Th2N2ClF [#160]
functional: DFT-r2SCAN
volume per atom: 19 Å^3/atom

RbLi2AsS4 [#121]
functional: DFT-r2SCAN
volume per atom: 24 Å^3/atom

Mg2Ga [#189]
functional: DFT-r2SCAN
volume per atom: 20 Å^3/atom
observed: Mg2Ga (P-62c): volume 20.15 Å³/atom (diffraction)

LiAgBi [P63/mmc]
functional: DFT-r2SCAN
volume per atom: 22 Å^3/atom

RhReAs2Te2 [#18]
functional: r²SCAN+rVV10
volume per atom: 20 Å^3/atom

CaGa2SiO6 [#2]
functional: DFT-r2SCAN
volume per atom: 11 Å^3/atom

NaZrO(PO4) [#15]
functional: DFT-r2SCAN
volume per atom: 13 Å^3/atom

RbSbB6O12 [#148]
functional: r²SCAN+rVV10
volume per atom: 13 Å^3/atom

SnWO4 [Cc]
functional: DFT-r2SCAN
volume per atom: 14 Å^3/atom
observed: SnWO4 (Pnna): volume 13.65 Å³/atom (diffraction)

Ti2SeS [#187]
functional: DFT-r2SCAN
volume per atom: 16 Å^3/atom

HfTeSe [P3m1]
functional: r²SCAN+D4
volume per atom: 29 Å^3/atom

CsMo3S3 [P63/m]
functional: r²SCAN+rVV10
volume per atom: 23 Å^3/atom

CuAlAsI [#25]
functional: DFT-HSE06
volume per atom: 26 Å^3/atom

RbSeCN [Cm]
functional: r²SCAN+rVV10
volume per atom: 25 Å^3/atom

IrBe3 [#223]
functional: DFT-r2SCAN
volume per atom: 10 Å^3/atom

IrGeP [#31]
functional: r²SCAN+rVV10
volume per atom: 16 Å^3/atom

LiMgPd2Sb2 [#115]
functional: DFT-PBE
volume per atom: 21 Å^3/atom

La3Pt [Cmcm]
functional: DFT-r2SCAN
volume per atom: 32 Å^3/atom

ScAcO3 [#74]
functional: DFT-r2SCAN
volume per atom: 14 Å^3/atom

BeNiN [P-6m2]
functional: DFT-r2SCAN
volume per atom: 9 Å^3/atom

SrGeF [R-3m]
functional: DFT-r2SCAN
volume per atom: 21 Å^3/atom

LiLuTl2 [#216]
functional: DFT-r2SCAN
volume per atom: 24 Å^3/atom

ScTc3C [#221]
functional: r²SCAN+rVV10
volume per atom: 14 Å^3/atom

K3Be4(P3O10)(PO4)2 [P21212]
functional: r²SCAN+rVV10
volume per atom: 14 Å^3/atom